First-principles data

Q: What does r2SCAN+U+rVV10 give for FeNbI$_6$ in C2?
A: The largest local moment is 3.59 Bohr magnetons, the volume magnetization μ$_{0M}$ is 0.12 T and the energetic preference for ferromagnetism over the lowest-lying alternative ordering is -3.9 meV per magnetic atom.

Q: What does DFT (r2SCAN) give for NaCrSnO$_4$ in Pm?
A: The largest local moment is 2.45 Bohr magnetons, the volume magnetization μ$_{0M}$ is 0.00 T and the energetic preference for ferromagnetism over the lowest-lying alternative ordering is -7 meV per magnetic atom.

Task: estimate the DFT (r2SCAN) result for ScFeInAl$_4$ in P4/mmm.
Answer: largest local moment 1.65 Bohr magnetons, volume magnetization μ$_{0M}$ 0.00 T, absolute spin polarisation at the Fermi level 0.0 % and energetic preference for ferromagnetism over the lowest-lying alternative ordering -112 meV per magnetic atom

Task: estimate the DFT-PBE result for Li$_2$Mn$_3$S$_4$ in I$\bar{4}$2m.
Answer: largest local moment 3.75 Bohr magnetons and volume magnetization μ$_{0M}$ 0.00 T

Task: estimate the DFT (r2SCAN) result for Z-phase CrTaN.
Answer: largest local moment 0.95 Bohr magnetons, volume magnetization μ$_{0M}$ 0.00 T, absolute spin polarisation at the Fermi level 0.0 % and energetic preference for ferromagnetism over the lowest-lying alternative ordering -13 meV per magnetic atom

Task: estimate the r2SCAN+rVV10 result for LuCrSe$_3$ in Pnma.
Answer: largest local moment 2.88 Bohr magnetons, volume magnetization μ$_{0M}$ 0.33 T and energetic preference for ferromagnetism over the lowest-lying alternative ordering 6 meV per magnetic atom

Experimentally, HgCr2Se4 (Fd-3m) has an ordered moment of 3 μB (for Cr, 2 K, saturation magnetization per Cr ion) and a net moment of 0.857 μB/atom (give or take 0.1, at 2 K, by magnetometry, on a single crystal).
Q: What does DFT (r2SCAN) give for HgCr$_2$Se$_4$ (mercury chromium selenide) in Fd$\bar{3}$m?
A: The largest local moment is 2.95 Bohr magnetons, the volume magnetization μ$_{0M}$ is 0.44 T and the energetic preference for ferromagnetism over the lowest-lying alternative ordering is 17 meV per magnetic atom.

Task: estimate the DFT (r2SCAN) result for Cu$_3$O$_4$ in P4/m.
Answer: largest local moment 0.44 Bohr magnetons, volume magnetization μ$_{0M}$ 0.00 T and energetic preference for ferromagnetism over the lowest-lying alternative ordering -33 meV per magnetic atom

Q: What does r2SCAN+rVV10 give for RbMn$_3$AlO$_8$ in R$\bar{3}$m (remark: the magnetic order is undecided)?
A: The largest local moment is 2.55 Bohr magnetons, the volume magnetization μ$_{0M}$ is 0.56 T and the energetic preference for ferromagnetism over the lowest-lying alternative ordering is 0.0 meV per magnetic atom.

Task: estimate the DFT (r2SCAN) result for WReO$_4$ in P2$_1$.
Answer: largest local moment 0.36 Bohr magnetons, volume magnetization μ$_{0M}$ 0.00 T, absolute spin polarisation at the Fermi level 0.0 % and energetic preference for ferromagnetism over the lowest-lying alternative ordering -24.3 meV per magnetic atom

Q: What does r2SCAN+U give for Rb$_2$KVF$_6$ in P2$_1$/c (remark: the magnetic order is undecided)?
A: The largest local moment is 1.54 Bohr magnetons, the volume magnetization μ$_{0M}$ is 0.13 T and the energetic preference for ferromagnetism over the lowest-lying alternative ordering is 0.0 meV per magnetic atom.

Task: estimate the DFT-PBEsol result for CoIrGa in P4/mmm.
Answer: largest local moment 1.91 Bohr magnetons, volume magnetization μ$_{0M}$ 0.46 T, absolute spin polarisation at the Fermi level 33 % and energetic preference for ferromagnetism over the lowest-lying alternative ordering 18 meV per magnetic atom